Computed values

Within DFT-PBEsol, a 2D sheet of cadmium copper oxide CdCu3O4 is found to have a mean nearest-neighbour (NN) spacing of 1.932 Å, a distance between the outermost atomic planes of 1.072 Å, a lattice parameter along the a axis of 3.907 Å, a b-axis length of 7.812 Å and a mean bond length between the Cu site and its 4 nearest neighbours of 1.945 Å.

Within DFT-r2SCAN, ZnAl6SiN8 [Pm] is found to have a calculated lowest direct bandgap of 4.354 eV.

the nickel vanadium bismuth oxide NiVBi2O8 [Imm2] was studied in PBE+U, where its lattice parameter along the a axis equals 6.791 Å, its b-axis length equals 6.917 Å and its unit cell dimension c equals 6.434 Å.

Cu2S [P43212] (+0.5% uniaxial strain along [110]) was studied in DFT (LDA), where its calculated bandgap energy equals 0.71 eV. As measured, unstrained Cu2S (chalcocite, orthorhombic) has a band gap of 1.2 eV (direct).

Within DFT-PBEsol, a sheet of GeSb2SeTe3 (remark: doubtful) is found to have an ionisation energy of 4.72 eV.

K2Si2O5 [I41/a] (+2% biaxial strain in the (110) plane) was studied in DFT-PBEsol, where its unit cell dimension c equals 7.844 Å, its density equals 2.381 g/cm³, its mean nearest-neighbour (NN) spacing equals 1.829 Å, its shortest bond length from K to its first coordination sphere equals 2.576 Å, its maximum first-shell bond length around potassium equals 2.662 Å and its strain component in the direction normal to (110) equals -2.382 %. Measurements on unstrained K2Si2O5 (phase not stated) find a density of 2.456 g/cm³ (298 K).

Ca2HfZrO6 [P4/mmm] was studied in DFT (LDA), where its electron effective mass m* equals 0.49 m_0.

Within DFT-PBE, the yttrium mercury selenide Y2HgSe4 [P3m1] (under 1.5 GPa) is found to have a volume of 33.3 Å³ per atom.

YAgSTe [Pmm2] was studied in DFT-PBEsol, where its lowest ω_opt(Γ) (< 0 if imaginary) equals 65.60 1/cm.

Hg3Mg3SeTe5 [P3m1] was studied in PET-OMat-S (machine-learned potential), where its ΔE_f equals -0.54 eV per atom.

the barium strontium chloride BaSrCl4 [P4/mmm] was studied in PET-MAD-S 1.6 (machine-learned potential), where its lowest ω_opt(Γ) (< 0 if imaginary) equals 73.01 1/cm.

Within MACE-MPA-0+D3(BJ) (machine-learned potential), In2Al2PAs3 [Pmm2] is found to have a bulk elastic modulus of 74 GPa.

Within DFT-PBEsol, the hafnium niobium chromium nitride Hf2Nb2CrN5 [I4/mmm] (biaxial ε_∥ = -2.4%, (001) plane) is found to have an electronic DOS in a window of about ±0.2 eV centered on the Fermi energy of 0.374 states/eV per atom, a spin polarization around the Fermi energy of 14.40 %, a max. atomic spin moment m_s of 2.453 μ_B, a ΔE vs. the undeformed cell of 25.41 meV/atom and an average in-plane stress (σ_xx + σ_yy)/2 (tensile > 0) of -17.14 GPa.

Within rev-vdW-DF2, the gallium aluminum arsenide GaAl2As3 [Imm2] (biaxial ε_∥ = +3%, (001) plane) is found to have a calculated lowest direct bandgap of 0.950 eV.

SiGe [Imm2] (+2% biaxial strain in (001), no Poisson relaxation) was studied in GFN1-xTB (tight binding) (remark: without LO-TO splitting), where its maximum zone-center phonon frequency (no LO-TO splitting) equals 397 1/cm. Measurements on Si0.5Ge0.5 (diamond-type random alloy, Fd-3m) find a highest zone-centre phonon of 490 cm⁻¹ (film, 300 K, Raman scattering).

W2Sn2S3Se5 [P3m1] was studied in PBE+D3(BJ), where its volume equals 21.1 Å³ per atom.

wurtzite ZnTe [P63mc] was studied in DFT-PBE, where its density equals 5.426 g/cm³, its mean nearest-neighbour (NN) spacing equals 2.675 Å, its lattice parameter along the a axis equals 4.360 Å, its unit cell dimension c equals 7.176 Å and its mean bond length between the Te site and its 4 nearest neighbours equals 2.677 Å. Measurements on it find a = 4.31, c = 7.09 Å (hexagonal high-temperature form, high-temperature form, above 430 C). Measurements on ZnTe (zincblende, F-43m) find a density of 5.72 g/cm³ (300 K).

CuAuClI [Pmm2] (lattice parameters set to NaAuClI values) was studied in PBE+D3(BJ) (remark: doubtful: the gap is so narrow that the bands may be inverted), where its electron effective mass m* equals 0.12 m_0.

tetragonal lead titanate [P4mm] (+1.6% [001] uniaxial strain) was studied in PBE0, where its calculated bandgap energy equals 3.97 eV.

the indium gallium aluminum arsenide In2GaAlAs4 [Pmm2] (lattice parameters set to In2GaAlSb4 values) was studied in PET-OMAD-S (machine-learned potential) (remark: without LO-TO splitting), where its maximum zone-center phonon frequency (no LO-TO splitting) equals 263 1/cm.

Ni3AgIn6 intermetallic [P3m1] (-3.6% biaxial strain in (11-20), no Poisson relaxation) was studied in LAK, where its electronic DOS in a window of about ±0.2 eV centered on the Fermi energy equals 0.226 states/eV per atom.

alpha′-Ag3In [Pm-3m] (at 5 GPa) was studied in DFT-PBEsol, where its lowest ω_opt(Γ) (< 0 if imaginary) equals 109.8 1/cm.

the zirconium oxide Zr3O [P6_322] was studied in DFT-r2SCAN, where its electronic DOS in a window of about ±0.2 eV centered on the Fermi energy equals 0.617 states/eV per atom.

rock-salt tantalum carbide [Fm-3m] was studied in DFT-PBE, where its electronic DOS in a window of about ±0.2 eV centered on the Fermi energy equals 0.318 states/eV per atom and its average v_F equals 9.527 10⁵ m/s.

bcc cobalt was studied in BLYP, where its total magnetic moment per atom equals 1.77 μB/atom. Experimentally, it has a saturation moment per atom of 1.41 μB (bcc).

Within HSE06@PBE, GaB2AsSb2 [Imm2] is found to have a calculated bandgap energy of 0.95 eV.

TiRuO4 [P-421m] was studied in SevenNet-0 (machine-learned potential), where its volume equals 10.9 Å³ per atom.

the cobalt nickel aluminum silicide Co2Ni2AlSi7 [Fmm2] was studied in PET-OMat-S (machine-learned potential), where its volume equals 13.2 Å³ per atom.

Within DFT-PBE, silicon carbide (SiC) [P3m1] (+3% [0001] uniaxial strain) is found to have a harmonic average of the effective mass of holes over crystal directions of 0.614 m_0. In the lab, unstrained SiC (alpha, wurtzite, P63mc) shows a hole mass of 1 m_e (300 K).

the lanthanum cadmium molybdenum oxide La2CdMoO6 [R-3] (biaxial ε_∥ = -3%, (0001) plane) was studied in DFT-PBEsol (remark: doubtful), where its ΔE vs. the undeformed cell equals 22.39 meV/atom.

MnP-type iron arsenide [Pnma] (biaxial ε_∥ = -1.2%, (010) plane) was studied in DFT-PBE, where its volume equals 13.4 Å³ per atom. Measurements on unstrained FeAs (Pnma) find a volume of 13.81 Å³/atom (diffraction).

CeCuZn intermetallic [Imm2] was studied in SCAN, where its electronic DOS in a window of about ±0.2 eV centered on the Fermi energy equals 1.703 states/eV per atom, its spin polarization around the Fermi energy equals 53.73 % and its max. atomic spin moment m_s equals 0.493 μ_B.